First-principles data

| Crystal | Symmetry | System | Theory | Remark | Result | expt. |
|---|---|---|---|---|---|---|
| (11-20) Co1 Ni1 Si4 surface | R-3m | 3.8-Å-thick slab | DFT (PBE) | - | surface energy 1.45 J/m2 | - |
| 2H-NbS2 | - | 2D slab, 2-layer slab | PBE+D3(BJ) | - | mean distance to the nearest neighbour 2.468 Å; height between the outermost atoms 9.125 Å; mean spacing of the layers 5.989 Å | - |
| Ge1 Si1 Sn2 | P-4m2 | V_{Si}⁰, 32-atom simulation cell | LAK | - | computed gap between filled and empty levels 0.000 eV | - |
| antifluorite Mg2Sn | Fm-3m | (111) surface, 15.6 Å film | DFT (PBE) | doubtful: it includes the strain energy of another functional's geometry | surface energy 0.44 J/m2 | - |
| Ge1 O8 Si3 | C2 | Li_{i}⁰, 24-atom simulation cell, with respect to the elemental phases | DFT (PBEsol) | - | formation energy -0.07 eV | - |
| chalcopyrite CuAlSe2 | I-42d | - | PET-MAD-S 1.6+D3(BJ) (machine-learned potential) | - | formation energy -0.73 eV/atom | - |
| (010) B2 Fe1 Ni1 surface | Pmc2_1 | 3.9-Å-thick slab | r2SCAN meta-GGA | doubtful | density of states within about 0.2 eV of the Fermi level 1.054 states/eV per atom | - |
| NaLi7O4 | P-43m | - | DFT (PBE) | - | computed band gap 4.61 eV | - |
| alpha-Al | - | - | r2SCAN meta-GGA | - | density of states within about 0.4 eV of the Fermi level 0.370 states/eV per atom | - |
| F3 Mg1 Na1 | Pnma | - | PET-OMat-S (machine-learned potential) | - | volume 11.7 Å³/atom | volume = 11.16 Å³/atom (75 K, diffraction) |
| (001) Al1 N3 Sc2 surface | Immm | 4.6-Å-thick slab | DFT (PBE) | - | work function 3.18 eV | - |
| H4MnO2Cl2 | C2/m | Br substituting for Cl, 1 in 8 | PBEsol+U | not the ground state | net spin moment of the cell 20 μB; largest spin moment on one atom 4.668 μB | - |
| Hf2 S4 Se2 Zr1 | C2/m | Hf_{i}⁰, 27-atom simulation cell | revTPSS | - | computed widest gap near the Fermi level 0.431 eV; computed gap between filled and empty levels 0.000 eV | - |
| (010) Ba1 S2 Sn1 surface | P2_1/c | 18.0-Å-thick slab | DFT (PBEsol) | - | surface energy 0.24 J/m2 | - |
| Al1 In1 N2 | I-42d | V_{In}⁰, 32-atom simulation cell, with respect to the elemental phases | DFT (PBEsol) | doubtful: the cell, or its vacuum, may be too small for this result | formation energy 5.73 eV | - |
| Cr1 O4 Ti1 | Pmn2_1 | - | HSE06 hybrid DFT | - | net magnetic moment 0.33 μB/atom | - |
| Ca1 Cd3 | - | film with its surfaces parallel to the (111) planes, ≈13 Å thick, Ca → Y substitution at the outermost Ca sites | WC | doubtful | density of states within about 0.2 eV of the Fermi level 0.629 states/eV per atom | - |
| Al1 As4 Ga1 In2 | P-42m | V_{In}⁰, 32-atom simulation cell | DFT (PBE) | doubtful: the moment doesn't fit the electron count, so bands are partly filled on this k-mesh | net spin moment of the cell 0.887 μB; largest spin moment on one atom 0.068 μB | - |
| CaBaZr2O6 | P4/mmm | - | DFT (PBEsol) | - | volume 14.2 Å³/atom | - |
| Ge2 N8 Si3 Sn1 | C2 | Ga_{Si} (site 2 of 2), substitution level 1/6 | PBE+D3(BJ) | doubtful: it includes the strain energy of another functional's geometry | substitution energy 3.29 eV | - |
| (001) Hf2 N2 O1 surface | C2/c | 9.6-Å-thick slab | PBE0@PBE | - | electron affinity 1.34 eV | - |
| C1 Ge1 Si2 | Pm | - | GFN1-xTB (tight binding) | - | density of states within about 0.4 eV of the Fermi level 0.083 states/eV per atom | - |
| B4 Th1 W1 | Cmmm | Y_{Th}, substitution level 1/4 | PET-OMat-S (machine-learned potential) | - | substitution energy -0.18 eV | - |
| (001) O8 V1 Zr3 surface | Immm | 10.2-Å-thick slab | DFT (PBE) | - | density of states within about 0.2 eV of the Fermi level 0.227 states/eV per atom; spin polarisation near the Fermi level 100 % | - |
| (110) CsCl-type PdAl surface | - | 8.7-Å-thick slab | RPBE | - | work function 4.65 eV | - |
| (111) cubic CdF2 surface | - | 9.5-Å-thick slab | revPBE+D3(BJ) | doubtful: it includes the strain energy of another functional's geometry | surface energy 0.51 J/m2 | - |
| La1 O3 Y1 | R32 | Ba_{Y}, substitution level 1/6 | DFT (PBEsol) | doubtful: the moment doesn't fit the electron count, so bands are partly filled on this k-mesh | computed widest gap near the Fermi level 3.838 eV; computed gap between filled and empty levels 0.000 eV | - |
| As4 Be3 La2 | P-6m2 | - | HSE06 hybrid DFT | - | computed band gap 0.00 eV | - |
| Ge2 Si3 | C2/m | As_{Ge} (next to 1 Ge and 3 Si), substitution level 1/12 | SevenNet-l3i5 (machine-learned potential) | - | substitution energy 0.35 eV | - |
| (010) Al5 Fe2 Ni3 surface | C2/m | 4.0-Å-thick slab | DFT (PBE) | doubtful | computed band gap 0.00 eV | - |
| (11-20) Mn1 Ni1 Se1 Te1 surface | P3m1 | 7.8-Å-thick slab | DFT (PBE) | doubtful | density of states within about 0.2 eV of the Fermi level 0.527 states/eV per atom; spin polarisation near the Fermi level 45.70 %; largest spin moment on one atom 3.712 μB | - |
| S2 Se1 Si2 Sn2 Te5 | - | 2D slab | DFT (PBE) | doubtful | work function 4.99 eV | - |